DFT results

At the GGA-PBEsol level, Bi2Se (I41/amd) shows an average volume per atom of 31.3 A^3/atom.
According to GGA-PBE, antifluorite dipotassium selenide has an average volume per atom of 38.6 A^3/atom. Experimentally, it has a volume of 37.69 Å³/atom (diffraction).
According to LDA, MnFePtNi (Cmmm) (at 1.5 GPa) has an average volume per atom of 11.5 A^3/atom.
At the PET-OMat-S (machine-learned potential) level, WTiSi2 (Pmc21) (+2% biaxial strain parallel to (001)) shows an average volume per atom of 14.8 A^3/atom.